Simulation summary

formula	space group	case	functional	remark	result	lab value
BiIn2GaS6	P21/m	(010) surface, 5.7 Å film	hybrid DFT (HSE06)	-	computed smallest direct gap 2.566 eV	-
In₇AuSr₂	P4mm, no. 99	neutral boron interstitial defect, 30-site supercell	DFT (r2SCAN)	-	density of states N(E) averaged over approximately EF ± 0.4 eV 0.288 states/eV per atom	-
In₂Ag₂SiSe₆	Cc, no. 9	-	hybrid DFT (HSE06)	-	computed largest eigenvalue gap in the neighborhood of the Fermi level 1.530 eV; computed HOMO-LUMO gap 1.530 eV	band gap = 1.76 eV (100 K, optical absorption edge)
BiCdKCl₆	P312, no. 149	neutral chlorine-site vacancy, 27-atom supercell, referenced to the pure elements	DFT (r2SCAN)	-	E_f 3.04 eV	-
La2YSc	Cm	neutral Sc vacancy, 36-atom cell, from the pure elements	DFT (LDA)	doubtful: it includes the strain energy of another functional's geometry	E_f 1.29 eV	-
Pd8Al	I4/mmm	(001) surface, 7.7 Å film	r2SCAN+D3(BJ)-ATM+SOC	-	density of states N(E) averaged over approximately EF ± 0.2 eV 1.119 states/eV per atom	-
Ta4Mo	I4/m	(100) surface, 10.9 Å film	r2SCAN+D3(BJ)	-	surface formation energy 3.52 J/m²	-
Ni3Au2CuSn6	P-31m	(11-20) surface, 10.6 Å film	hybrid DFT (HSE06)	-	vacuum work function 4.44 eV	-
Ir₂Ba₂BGe₂	C2/m, no. 12	(010) face, d_slab = 6.4 Å	PET-OMAD-S (machine-learned potential)	-	surface formation energy 1.14 J/m²	-
Sc₂Se₂Te	Immm, no. 71	(100) face, d_slab = 3.9 Å	HSEsol	-	electron affinity (EA) 3.94 eV	-
YScB4	P6/mmm	Zr substituting for Y, 1 in 9	r2SCAN+rVV10	-	substitution energy E_sub -1.02 eV	-
TlNaFr₂Cl₆	Fm3̄m, no. 225	neutral thallium antisite on the sodium site, 40-atom supercell, referenced to the pure elements	vdW-DF-cx	doubtful: it includes the strain energy of another functional's geometry	E_f 1.89 eV	-